Simulation summary

rock salt PbSe (Fm-3m, #225) by HSEsol => theoretical band-gap energy 0.77 eV [measured: band gap = 0.28 eV (cubic, 298 K)]
ordered In0.75Al0.25P (Cm, #8) by HSE06@PBE => theoretical band-gap energy 1.71 eV [measured: In0.75Al0.25P (alloy, P63mc): band gap = 2.05 eV (nanostructure, 300 K, cathodoluminescence)]
AgGaS2, (110) film, about 8 Å thick (on the ordered crystal's own axes), with Te for the outermost S by r²SCAN => theoretical band-gap energy 2.12 eV
La2CCl (R-3m), (11-20) surface, 5.7 Å film by GGA-PBEsol => theoretical band-gap energy 0.00 eV